DFT results

Task: estimate the r²SCAN result for Zn4Cd6SeSTe8 (space group P1) (+0.5% biaxial strain in the (001) plane).
Answer: mean atomic volume 30.9 Å³ per atom

Q: What does HSE06+D3 give for SnH₃Cl (space group Cmc2₁) (under 1 GPa)?
A: The lattice parameter a is 7.499 Å, the unit cell dimension b is 5.492 Å, the c lattice constant is 8.223 Å, the density is 3.083 g/cm3, the average distance from each atom to its closest neighbor is 1.854 Å and the ⟨dNN⟩ (Sn site, 3-fold coordination) is 1.684 Å.

Task: estimate the BEEF-vdW result for In₅N₃Sb₂ (space group R3m) (remark: doubtful: it includes the strain energy of another functional's geometry).
Answer: enthalpy of formation 0.21 eV atom⁻¹

Task: estimate the M08-HX result for PbZrN2 (space group R-3m).
Answer: theoretical Eg (direct) 4.159 eV

Task: estimate the r²SCAN result for manganese aluminum boride MAB phase (uniaxial [001] strain of -1%).
Answer: magnetization M 0.19 μB per atom

Task: estimate the OFR2 result for Cu₆ZnO₈ (space group Fm-3m) (uniaxial ε_[111] = -1.5%, ε⊥ = 0).
Answer: average DOS within approximately ±0.4 eV of the Fermi level 0.459 states/eV per atom

Task: estimate the vdW-DF2 result for MnCo₁₅ (space group Pm-3m).
Answer: enthalpy of formation 0.07 eV atom⁻¹

Task: estimate the PET-OMat-S (machine-learned potential) result for CaCoC (space group P4/nmm).
Answer: enthalpy of formation -0.13 eV atom⁻¹

Task: estimate the r2SCAN-L result for Sb₄O₂S₂TeSe (space group P-1) (P-1 ordering, 100% unlike pairs) (remark: doubtful: it includes the strain energy of another functional's geometry).
Answer: ΔE vs. Cm order 1.493 meV per atom

Q: What does r²SCAN give for CuMnGaS₃ (space group P1) (all spins aligned parallel)?
A: The maximum site-projected spin moment is 4.245 μB.

Q: What does HSE06 give for IrRh₆In (space group P4/mmm)?
A: The theoretical E_gap is 0.00 eV.

Task: estimate the r²SCAN result for CdBe₂S₂Se (space group R3m).
Answer: enthalpy of formation -0.85 eV atom⁻¹

Task: estimate the PET-OMat-S (machine-learned potential) result for Nb₄Mo (space group R-3m).
Answer: bulk modulus B0 185 GPa

Q: What does mBJ give for Cd3Se2S (space group Pm)?
A: The electron effective mass m* is 0.20 m0.

Task: estimate the r2SCAN+D3(BJ)-ATM+SOC result for α-diplatinum silicide ((100)-plane biaxial strain: +2.4%).
Answer: mean atomic volume 15.6 Å³ per atom
As measured, unstrained Pt2Si (I4/mmm) has a volume of 15.49 Å³/atom (diffraction).

Q: What does PBEsol give for WTi₃S₄Se₄ (space group R3m)?
A: The enthalpy of formation is -1.02 eV atom⁻¹.